Simulation summary

With PET-OMAD-S (machine-learned potential), we obtain for α-Hf (+0.75% biaxial strain in the (10-10) plane) a volume of 21.9 Å³/atom. Experimentally, unstrained Hf (P63/mmc) has a volume of 22.38 Å³/atom (diffraction).

Calculations on wurtzite Si₀.₅Ge₀.₅ (space group P6₃mc) with PET-OMAD-S (machine-learned potential) yield a volume of 21.2 Å³/atom.